CdHg4ZnS6 (Cm) by Stillinger-Weber (force field) => volume 24 Å³/atom
rhombohedral BaBiO3, substitutional Ga impurity at the Bi site (GaBi) (site 1 of 2), site fraction 1/6 by DFT-LDA (remark: doubtful: it includes the strain energy of another functional's geometry) => substitution energy -1.5 eV
BAl4PSb4 (Cm) by HSE (remark: doubtful) => calculated band gap 0.3 eV
HfZrTiS6 (Cm) by rVV10 => energy of formation -1.6 eV/atom
Bi4Se2S (R-3m), neutral Se-on-Bi antisite (SeBi) (6-fold site), supercell size: 28 atoms, reference: pure elements by r²SCAN (remark: doubtful: it includes the strain energy of another functional's geometry) => defect formation energy 1.6 eV
CaLa2In9 (P4/mmm), neutral In vacancy (VIn) (site 2 of 4), periodic cell with 24 atoms by r2SCAN+SOC => density of states within about 0.4 eV of the Fermi level 0.528 states/eV per atom
CaZn2Al2 (I4/mmm) by MACE-MPA-0 (machine-learned potential) => elastic constant C44 38.90 GPa, Poisson's ratio (Hill average) 0.266, longitudinal speed of sound in a polycrystal 5.099 km/s, transverse speed of sound in a polycrystal 2.881 km/s, elastic Debye temperature 355.2 K
MAX-phase Hf2AlC (11-20) surface, 8.1 Å slab by GGA-PBEsol => calculated band gap 0.0 eV
perovskite GdNiO3 (100) surface (Pnma), 5.5 Å slab by GGA-PBEsol => electron affinity 5.4 eV
SrInBF6 (P1), 2D form, 2-layer slab by rVV10 => cleavage energy 0.3 J/m2
In8SeS7 (Pm) by HSE => calculated widest gap near the Fermi level 2.324 eV, calculated gap between filled and empty levels 2.324 eV
RuCoGaGe (F-43m), substitutional Hg impurity at the Ga site (HgGa), site fraction 1/8 by vdW-DF3-opt1 (remark: doubtful: it includes the strain energy of another functional's geometry) => substitution energy 2.0 eV
RhPd, (0001)-cut slab, thickness ≈ 9 Å, indexed as {0001} in the underlying hexagonal cell, Ni substituted for the outermost Pd by GGA-PBEsol => net moment 0.4 μB/atom
NaNiF3 (Cmcm) by HSEsol (remark: not the ground state) => calculated widest gap near the Fermi level 5.825 eV, calculated gap between filled and empty levels 5.825 eV, largest spin moment on one atom 1.779 μB; vs measured: NaNiF3 (perovskite, Pnma): ordered moment 2.2 μB (for Ni, neutron diffraction)
ScAuSi (P-6m2), (11-20) surface, 6.3 Å film by GGA-PBEsol => work function 4.4 eV
HfZr2Ti2N5 (I4mm), neutral Ti-on-Zr antisite (TiZr) (site 2 of 2), periodic cell with 50 atoms by r²SCAN => density of states within about 0.4 eV of the Fermi level 0.400 states/eV per atom
In4As3Sb (P1), neutral interstitial O (O_{i}), supercell size: 32 atoms, reference: pure elements by HSE (remark: doubtful: it includes the strain energy of another functional's geometry) => defect formation energy -0.8 eV
K2HgCl4 (C2/m), (001) surface, 20.6 Å film by GGA-PBEsol => calculated band gap 2.5 eV
K2NiF4-type Sr2RuO4, substitutional Cl impurity at the O site (ClO) (next to 1 Ru), site fraction 1/20 by r²SCAN => lattice constant a 3.887 Å, lattice constant c 12.96 Å, mean distance from the doped site to its nearest neighbour 2.434 Å, change in volume per atom 3.161 %
MgCN2 (10-10) surface (R-3m), 4.7 Å slab by HISS => calculated smallest direct gap 1.431 eV
V2Ru3Zn (P4/mmm), substitutional Cu impurity at the Ru site (Cu_{Ru}) (next to 6 Ru and 8 V), site fraction 1/12 by HSE => substitution energy 1.0 eV
wolframite-type NiMoO4 (P2/c) by HLE17 (remark: not the ground state) => largest spin moment on one atom 1.590 μB; vs measured: NiMoO4 (C2/m): ordered moment 1.62 μB (for Ni, 1.5 K, neutron powder diffraction)
Ni4In2SnBi5 (P-42m) by r2SCAN+rVV10 => density of states within about 0.4 eV of the Fermi level 0.510 states/eV per atom, energy of mixing from Ni2InSn3 and Ni2InBi3 in the P42/mcm structure 23.26 meV/atom
Hf3AlC (Cmcm), substitutional N impurity at the C site (NC), site fraction 1/6 by r²SCAN => density of states within about 0.4 eV of the Fermi level 0.490 states/eV per atom